Simulation summary

In experiments on Bi4O7 (P-1), the band gap is 1.89 eV (optical gap quoted from earlier work). When Bi4O7 (P-1) is calculated with DD-r2SCANH with spin-orbit coupling, the computed band gap is 2.5 eV. We ran HSE06, on the structure from r2SCAN+rVV10, of the electrons alone, at long wavelengths on K3Be4(P3O10)(PO4)2 (P2_12_12) and found that its refractive index in HSE06 is 1.482 and its birefringence in HSE06 is 0.009. We ran HSE on FrLaO2 (R-3m) and found that its volume is 22 Å³ per atom. Experiment gives TlInSe2 (I4/mcm) a volume of 27.77 Å³/atom (diffraction). We ran r2SCAN+rVV10 on TlInSe2 (P63/mmc) and found that its volume is 27 Å³ per atom. We ran HSE on δ-AlO(OH) (Pmn2_1) and found that its computed least direct gap is 7.86 eV. When ThHg6 (P4/mmm) is calculated with r²SCAN, the bulk modulus is 59 GPa. We ran r2SCAN+rVV10 on Sr8H8I5Br3 (Pm) and found that its computed band gap is 3.7 eV. We ran GGA-PBEsol on La3MgGa3Si2O14 (P321) and found that its formation energy is -2.8 eV per atom.